Simulation summary

formula & space group & system & measured & theory & remark & result \\
\hline
YMnCo4 & P63mc & - & - & r²SCAN & - & volume per atom 14.0 Å3/atom \\
(41-50) BaPbF6 surface & R-3 & - & - & r²SCAN & - & surface energy σ 0.33 J m⁻² \\
scheelite LuNbO4 & I41/a & - & - & HSE06 & - & theoretical direct band gap 5.44 eV \\
SrIr2As2 & P4/nmm & spin-orbit: if heavy & - & Eliashberg theory (on r2SCAN's linear response, with PBEsol's spin-orbit correction) & - & intrinsic coherence length ξ0 (r²SCAN, SOC-corrected where applicable) 1221 nm; λ⟨ω²⟩ (r2SCAN, with any SOC correction) 115 meV² \\
chalcopyrite MgSiN2 & I-42d & - & MgSiN2 (wurtzite-derived orthorhombic, Pna21): highest zone-centre phonon = 1026 cm⁻¹ (powder, Raman) & r²SCAN & without LO-TO splitting & maximum zone-center phonon frequency (no LO-TO splitting) 888 1/cm \\
Ba2ErCl7 & P21/c & - & - & r2SCAN+rVV10 & 4f moments left out & magnetic moment 0.00 Bohr magnetons per atom \\
Hf(SeO3)2 & P-3 & - & - & r2SCAN+rVV10 & - & volume per atom 14.9 Å3/atom \\
LuCu2O4 & C2/c & - & - & r2SCAN+U & - & magnetic moment 0.00 Bohr magnetons per atom \\
(103) Pd3PtAl4 surface & I4/mmm & - & - & r²SCAN & - & work function 4.35 eV \\
Ag2NiV2O7 & C2/c & - & - & r2SCAN+U & - & volume per atom 12.9 Å3/atom \\
(001) (S4)(S6)(As4O6)2 surface & Cm & - & - & r2SCAN+rVV10 & - & surface energy σ 0.09 J m⁻² \\
YIr & Cmcm & - & - & r²SCAN & - & mass per unit volume 10.77 g/cc; decomposition energy (negative if stable) 60 meV atom⁻¹; E_coh 6.43 eV per atom; density of states at the Fermi level 0.26 per eV per atom \\
Ba3MgGeN4 & Pnna & - & - & TASK & - & theoretical Eg^dir − Eg (TASK) 0.18 eV \\
YRhO3 & Pnma & - & - & r²SCAN & - & volume per atom 11.4 Å3/atom \\
CoSeO4·H2O & C2/c & - & - & r2SCAN+U & - & ΔHf -1.07 eV per atom \\
paramontroseite VO2 & Pnma & - & - & r2SCAN+U & - & rigidity modulus 73 GPa; elastic modulus 187 GPa \\